Computed values

VInSbF6 [P3], parallel spin configuration by HSE06 → net magnetization 0.33 μ_B/atom
La2CrCu3P4 [P-4m2] by r2SCAN → net magnetization 0.47 μ_B/atom
CrCo2Ir2ZnGa2 [P4mm] by PBEsol → net magnetization 0.34 μ_B/atom
Ta2WVTe8 [P3m1] by r²SCAN+rVV10 (remark: doubtful: the cells may be in different spin or electronic states, so their differences needn't come from the stated change) → net magnetization 0.08 μ_B/atom
Sr2RuAlSe6 [Fm-3m] by MS2 → net magnetization 0.25 μ_B/atom
InCrFBrCl [Pmm2], spins alternating (001) planes by SOGGA → net magnetization 0.01 μ_B/atom
TiAlO3 [R-3] by PBEsol → net magnetization 0.20 μ_B/atom
CrSn2 [P6_222] by TASK → net magnetization 1.39 μ_B/atom
Hf4Mn2Fe3Co3 [R-3m] by r2SCAN → net magnetization 0.97 μ_B/atom
HfFe2 [Fd-3m], on the lattice of HfMo2 by PBEsol+SOC → net magnetization 1.26 μ_B/atom [measured: unstrained HfFe2 (MgCu2 type, Fd-3m): saturation moment per atom 0.973 μB]
RhCo4Ga5 [P4/mmm], -1% axial strain in the [001] direction by r2SCAN → net magnetization 0.17 μ_B/atom
TaMn2Ga [P4/mmm], +1.2% (001) biaxial strain by PBEsol → net magnetization 0.50 μ_B/atom
Ni2O3 [Cmcm] by PBEsol → net magnetization 0.37 μ_B/atom
PbMnWO6 [P312], constrained to the BaMnWO6 lattice by HSE06 → net magnetization 0.33 μ_B/atom
VCo3 [I4/mmm], constrained to the VPd3 lattice by mBEEF (remark: doubtful: the run may have ended in a false, metastable or unconverged electronic or spin state) → net magnetization 1.65 μ_B/atom
Mg5CoS6 [C2/m] by TASK → net magnetization 0.25 μ_B/atom
L12 FePd3, pressurized to 5 GPa by LDA → net magnetization 1.05 μ_B/atom [measured: FePd3 (Pm-3m) at ambient pressure: saturation moment per atom 1.1 μB (magnetic induction)]
Fe7Pt2Co5 [P4/mmm], pressurized to 6 GPa by PBEsol → net magnetization 1.99 μ_B/atom
Gd2C [R-3m], -1% axial strain in the [0001] direction by r2SCAN → net magnetization 5.18 μ_B/atom [measured: unstrained Gd2C (anti-CdCl2-type layered rhombohedral, R-3m): saturation moment per atom 5.2 μB (single crystal, 2 K, vibrating sample magnetometry)]
Sc4MoIr3 [I4/mmm] by MS1 (remark: doubtful) → net magnetization 0.23 μ_B/atom
Co3Ag6Sn2Bi [P3m1] by r²SCAN+rVV10 (remark: doubtful) → net magnetization 0.31 μ_B/atom
Co3Ga [Immm] by AM05 → net magnetization 1.08 μ_B/atom
Co2CuIn2 [I4/mmm] by PBEsol → net magnetization 0.60 μ_B/atom
Mn5Co6Si [Immm] by PBEsol → net magnetization 1.74 μ_B/atom